NiAs-type RhTe: theory against experiment

Lattice constant c: calculated: GGA-PBEsol 5.604 Å | lab: 5.66 Å (NiAs type, X-ray diffraction); 5.661 Å (NiAs type, 298 K)
Lattice constant a: calculated: GGA-PBEsol 4.008 Å | lab: 3.99 Å (NiAs type, X-ray diffraction)
Volume: calculated: vdW-DF-cx 19.7 Å³/atom; MACE-MPA-0 (machine-learned potential) 20.61 Å³/atom; r2SCAN+D4 19.75 Å³/atom; PET-OMat-S (machine-learned potential) 20.33 Å³/atom; SevenNet-0 (machine-learned potential) 20.51 Å³/atom; r2SCAN+rVV10 19.74 Å³/atom; RPBE 20.8 Å³/atom; r²SCAN 19.98 Å³/atom; GGA-PBEsol 19.47 Å³/atom; PET-MAD-S 1.6 (machine-learned potential) 20.1 Å³/atom; PET-OMAD-S (machine-learned potential) 19.69 Å³/atom; GGA-PBE 20.61 Å³/atom | lab: 19.51 Å³/atom (diffraction)